First-principles data

HSE06 predicts that MgHg6Te7 (R3m) (uniaxially strained by -0.8% along [0001]) has a calculated E_gap of 0.16 eV.
LDA gives niobium digermanide (NbGe2) (I4/mmm) a calculated E_gap of 0.00 eV. Measurements on NbGe2 (P6222) find a band gap of 0 eV (a metal, no gap).
HSE06 gives Cd3S2Se (Imm2) a calculated E_gap of 1.81 eV.
r2SCAN predicts that In4PAs2Sb (P-42m) (remark: doubtful: the gap is so narrow that the bands may be crossed or inverted) has a calculated E_gap of 0.02 eV.
HSE06 predicts that TiNbSi4C6 (Pmm2) has a calculated E_gap of 0.00 eV.
r2SCAN predicts that WRh6Sn (P4/mmm) has a calculated E_gap of 0.00 eV.
HSE06 gives CuAg7P4 (P-43m) a calculated E_gap of 0.00 eV.
HSE06 predicts that Sc2FeRuIn2 (Amm2) has a calculated E_gap of 0.71 eV.